crystal; symmetry; system; method; remark; result; experimental value
calcium cadmium zinc telluride (Ca2CdZn2Te5); I-4m2; -; DFT-HSE06; -; "single-crystal elastic constant C13 30.79 GPa; single-crystal elastic constant C33 54.93 GPa; single-crystal elastic constant C44 2.15 GPa; polycrystalline Poisson's ratio ν (Hill average) 0.422"; -
intermetallic MoPt2Co; P4/mmm; -; LDA+SOC; -; "density of states within about 0.2 eV of the Fermi energy 1.240 states/eV per atom; maximum local spin moment 1.763 μ_B; highest atom-resolved orbital moment m_L in absolute value 0.112 μ_B"; -
CoAl; P6/mmm; -; EAM (force field); -; cell volume per atom 16.2 Å^3/atom; -
SrCaSSe; R3m; -; HSE06+BSE; -; "lowest direct exciton binding energy 0.361 eV; lowest bright exciton energy 3.462 eV; n at 589 nm including e–h interaction 2.446"; -
lanthanum ruthenium germanide (LaRu2Ge2); I4/mmm; -; optB88-vdW; -; cell volume per atom 19.4 Å^3/atom; -
intermetallic ScZr2Zn; I-4m2; -; PET-OMAD-S (machine-learned potential); doubtful: the cell is unstable against strain in DFT; "single-crystal elastic constant C44 40.88 GPa; polycrystalline Poisson's ratio ν (Hill average) 0.290; speed of sound (longitudinal, polycrystalline) 4.574 km/s; polycrystalline shear wave velocity 2.488 km/s; θ_D from elastic constants 305.5 K"; -
intermetallic Pt2CuGa2; P-3m1; -; DFT-HSE06; -; cell volume per atom 15.9 Å^3/atom; -
titanium boride (Ti3B2); P4/mbm; -; DFT-r2SCAN; -; "D_calc 4.674 g/cc; average nearest-neighbour interatomic distance 2.163 Å; cell parameter a 6.042 Å; cell parameter along the c axis 3.216 Å; avg. 1NN shell distance (Ti site) 2.532 Å"; -
scandium aluminum nitride (ScAlN2); P3m1; at p = 2.5 GPa; DFT-PBEsol; -; "min. optical phonon freq. at Γ (imag. as negative) 210.2 cm⁻¹; average lattice thermal conductivity at room temperature 71.79 W/(m·K); lattice thermal conductivity perpendicular to the c axis at room temperature 77.26 W/(m·K); lattice contribution to the c-axis thermal conductivity at room temperature 60.85 W/(m·K); average κ_L at room temperature (isotopically pure) 71.83 W/(m·K)"; -
BaSrAg2S2Se; Cm; at 1 GPa; DFT-r2SCAN; without LO-TO splitting; highest phonon wavenumber at q = 0 (without LO–TO splitting) 258 cm⁻¹; -
Ca4Au4As3P; Fmm2; -; AM05; -; E_form -0.84 eV/atom; -
MgPdZn2; P4/mmm; -; DFT-PBEsol; -; cell volume per atom 14.7 Å^3/atom; -
In2SnSi3O11; P1; -; rVV10; -; min. optical phonon freq. at Γ (imag. as negative) 76.17 cm⁻¹; -
B20 PdAl; -; +2% (001) biaxial strain; MS1; -; calculated bandgap 0.00 eV; -
Ga4Te3Se; Pm; -; MS-B86bl; doubtful: it includes the strain energy of another functional's geometry; ΔE_mix vs. R3m GaSe and R3m GaTe 13.74 meV/atom; -
intermetallic La6Cu3Ni; Amm2; -; DFT-PBEsol; -; density of states within about 0.2 eV of the Fermi energy 1.091 states/eV per atom; -
β-TeO3; -; +2.4% (0001) biaxial strain; DFT-r2SCAN; -; strain along the (0001) plane normal -1.436 %; -
intermetallic LiTiRhPb; F-43m; -; DFT-PBEsol; -; B_0 129 GPa; -
SnZn3Se2Te2; Amm2; -; DFT-PBEsol; -; calculated minimum direct energy gap 1.201 eV; -
FeSi; Pm-3m; -2% biaxial strain in the (110) plane; DFT-PBEsol; -; min. optical phonon freq. at Γ (imag. as negative) 300.4 cm⁻¹; -
Mo2GaC MAX phase; P63/mmc; +2% uniaxial strain along [1-100], other dimensions held; DFT-HSE06; -; calculated bandgap 0.00 eV; unstrained Mo2GaC (P63/mmc): band gap = 0 eV (a metal, no gap)
NaLaIn2I6; R3; -; DFT-HSE06; -; calculated bandgap 3.38 eV; -
beryllium zinc cadmium selenide (Be2ZnCdSe4); I-4; -; DFT-r2SCAN; -; "average electronic part of the relative permittivity 6.075; directionally averaged long-wavelength refractive index 2.465; double refraction (n_e − n_o) -0.064"; -
potassium tantalum oxide (KTaO3); Pm-3m; uniaxial [001] strain of -2.4%; DFT (LDA); -; calculated minimum direct energy gap 2.668 eV; unstrained KTaO3 (Pm-3m): smallest direct gap = 4.35 eV (single crystal, spectroscopic ellipsometry)
TiSn3SSe7; P3m1; -; SCAN; -; m_h* (harmonic average over directions) 0.203 m_e; -
LiCd2InTe3Se; Cm; -; DFT-PBEsol; -; cell volume per atom 31.5 Å^3/atom; -
FeRuRhGe; F-43m; -; DFT-PBEsol; -; B_0 238 GPa; -
cubic ReO3; Pm-3m; +0.5% uniaxial strain along [111]; r²SCAN+D3(BJ)-ATM; -; "density of states within about 0.2 eV of the Fermi energy 0.215 states/eV per atom; Fermi velocity averaged over the Fermi surface 8.877 10⁵ m/s; Drude ħω_p (rms average over x, y and z) 5.863 eV; ħω_p,ab 5.844 eV; free-carrier plasma energy in the c direction 5.902 eV; bulk resistivity × MFP, directional mean 13.00 10⁻¹⁶ Ω m²"; "ReO3 (Pm-3m): plasma energy = 5.5 eV (by Drude analysis of optical data, on a bulk sample); unstrained ReO3 (Pm-3m): plasma energy = 5.5 eV"
Ga3AlN3P; R3m; +2% biaxial strain in the (0001) plane; MACE-MPA-0 (machine-learned potential); -; cell volume per atom 13.9 Å^3/atom; -
Ti8Si5C; I-4; -; DFT-r2SCAN; -; density of states within about 0.4 eV of the Fermi energy 0.629 states/eV per atom; -
gadolinium zirconium oxide (Gd3ZrO); P-4m2; -; r²SCAN+SOC; -; "density of states within about 0.4 eV of the Fermi energy 0.890 states/eV per atom; maximum local spin moment 6.930 μ_B; highest atom-resolved orbital moment m_L in absolute value 0.014 μ_B"; -
Cd6Si2N; Fm-3m; -; DFT-PBEsol; -; E_form 0.42 eV/atom; -